{"formula": "yttrium orthoaluminate", "sg": "R-3c", "xc": "HSE06 hybrid DFT", "theoretical minimum direct band gap [eV]": 6.803}
{"formula": "Cd2MgS3", "sg": "P63mc", "case": "+2% biaxial strain in the (10-10) plane, other dimensions held", "xc": "HSE06@PBE", "theoretical minimum direct band gap [eV]": 2.394}
{"formula": "ordered Sn0.125Si0.875", "sg": "Pm", "case": "-0.75% biaxial strain in the (100) plane", "xc": "HSE03", "theoretical minimum direct band gap [eV]": 0.478}
{"formula": "La4O12Si2Zr", "sg": "R-3", "case": "-0.8% biaxial strain in the (0001) plane", "xc": "GGA-PBEsol", "theoretical minimum direct band gap [eV]": 3.880}
{"formula": "ordered Hf0.25Zr0.75S2", "sg": "P-4m2", "xc": "HSE06@PBE", "theoretical minimum direct band gap [eV]": 1.944}
{"formula": "NbO8TaY2", "sg": "P-4m2", "case": "-1.5% biaxial strain in the (100) plane", "xc": "GGA-PBEsol", "theoretical minimum direct band gap [eV]": 2.378}
{"formula": "vacancy-ordered double perovskite cesium tellurium chloride", "sg": "Fm-3m", "case": "+2% biaxial strain in the (001) plane", "xc": "GW (G₀W₀@PBE)", "theoretical minimum direct band gap [eV]": 4.511}
{"formula": "germanium dioxide", "sg": "P42/mnm", "case": "on the lattice of TiO2", "xc": "GGA-PBEsol", "theoretical minimum direct band gap [eV]": 0.592, "experiment": "unstrained GeO2 (rutile, P42/mnm): band gap = 4.68 eV"}
{"formula": "alumina", "sg": "R-3", "xc": "GGA-PBE", "theoretical minimum direct band gap [eV]": 5.908, "experiment": "Al2O3 (sapphire, R-3c): band gap = 9.0 eV (300 K)"}
{"formula": "GaInO6Y2", "sg": "P-6m2", "case": "at 3 GPa", "xc": "revPBE", "theoretical minimum direct band gap [eV]": 2.558}
{"formula": "TaNbO5", "sg": "C2/m", "case": "at 3 GPa", "xc": "HSE06@PBE", "theoretical minimum direct band gap [eV]": 3.762}
{"formula": "ordered ZrSe1.5S0.5", "sg": "Cm", "case": "-0.5% biaxial strain in the (100) plane", "xc": "HSE06@PBE", "theoretical minimum direct band gap [eV]": 0.847}
{"formula": "ordered Cd0.5Zn0.5Te", "sg": "P3m1", "xc": "HSE06 hybrid DFT", "theoretical minimum direct band gap [eV]": 1.468}
{"formula": "anatase-type tin dioxide", "case": "+1% uniaxial strain along [001]", "xc": "GW (G₀W₀@PBE)", "theoretical minimum direct band gap [eV]": 3.791, "experiment": "unstrained SnO2 (P42/mnm): band gap = 3.5 eV (approximate)"}
{"formula": "tausonite (strontium titanate)", "xc": "optB88-vdW", "theoretical minimum direct band gap [eV]": 2.217, "experiment": "smallest direct gap = 3.74 eV (photoelectrolysis quantum efficiency)"}
{"formula": "hafnium silicate", "sg": "Cmmm", "xc": "GGA-PBE", "theoretical minimum direct band gap [eV]": 1.930}
{"formula": "Cs6OBr4", "sg": "R-3c", "case": "-1.6% biaxial strain in the (0001) plane", "xc": "GGA-PBE", "theoretical minimum direct band gap [eV]": 1.927}
{"formula": "ordered Ge0.5Sn2.5N4", "sg": "Pm", "case": "+4.5% shear strain between [001] and [010]", "xc": "HSE06@PBE", "theoretical minimum direct band gap [eV]": 1.161}
{"formula": "GeSc2SeTe3", "sg": "Imm2", "case": "+1.5% uniaxial strain along [001]", "xc": "GGA-PBE", "remark": "doubtful: the gap is so narrow that the bands may be crossed or inverted", "theoretical minimum direct band gap [eV]": 0.194}
{"formula": "ordered Hf0.5Ti0.5O2", "sg": "Pc", "case": "-0.5% biaxial strain in the (010) plane", "xc": "GGA-PBEsol", "theoretical minimum direct band gap [eV]": 3.423}
{"formula": "GeHf2N4", "sg": "Pm", "xc": "HSE06@PBE", "theoretical minimum direct band gap [eV]": 2.475}
{"formula": "ordered WSe0.5Te1.5", "sg": "P3m1", "xc": "HSE06@PBE", "theoretical minimum direct band gap [eV]": 1.408}
{"formula": "W2Mo2S3Te5", "sg": "Pm", "case": "-0.75% uniaxial strain along [100]", "xc": "r2SCAN meta-GGA", "theoretical minimum direct band gap [eV]": 0.961}
{"formula": "In2AlP2Sb", "sg": "Imm2", "case": "-3% biaxial strain in the (001) plane, other dimensions held", "xc": "DFT-LDA", "theoretical minimum direct band gap [eV]": 0.392}
{"formula": "MgCr2O4", "sg": "I41/amd", "xc": "HSE06 hybrid DFT", "theoretical minimum direct band gap [eV]": 4.459, "highest spin moment of any atom [Bohr magnetons]": 2.861, "experiment": "ordered moment = 1.94 μB (for Cr, neutron diffraction); MgCr2O4 (Fd-3m): optical gap = 1.95 eV (nanostructure, diffuse reflectance)"}
{"formula": "Ge2HfO8Zr", "sg": "I-4", "xc": "PBE0@PBE", "theoretical minimum direct band gap [eV]": 6.686}
{"formula": "CuAu-ordered GaP0.5As0.5", "case": "-3% biaxial strain in the (001) plane, other dimensions held", "xc": "HSE06@PBE", "theoretical minimum direct band gap [eV]": 2.076, "experiment": "GaP0.5As0.5 (alloy, F-43m): smallest direct gap = 2.04 eV (polycrystal, 1e+17 carriers per cm³, 300 K, electroreflectance)"}
{"formula": "Ga3P2As", "sg": "P3m1", "case": "on the lattice of Al3P2As", "xc": "HSE06@PBE", "theoretical minimum direct band gap [eV]": 1.989}
{"formula": "ordered SnS1.5Se0.5", "case": "2D form", "xc": "PBE0@PBE", "theoretical minimum direct band gap [eV]": 2.596}
{"formula": "WMoS2Se2", "sg": "P-3m1", "xc": "r²SCAN+D3(BJ)", "theoretical minimum direct band gap [eV]": 1.397, "experiment": "WMoS2Se2 (alloy, P63/mmc): optical gap = 1.74 eV (nanostructure, UV-Vis absorbance)"}
{"formula": "ideal β-cristobalite silica", "case": "+1.2% uniaxial strain along [001]", "xc": "HSE06@PBE", "theoretical minimum direct band gap [eV]": 7.199, "experiment": "unstrained SiO2 (P42/mnm): optical gap = 8.75 eV (single crystal, 290 K, optical absorption threshold)"}
{"formula": "O9PbSr2Ti3", "sg": "P4/mmm", "case": "at 16 GPa", "xc": "HSE06 hybrid DFT", "theoretical minimum direct band gap [eV]": 3.317}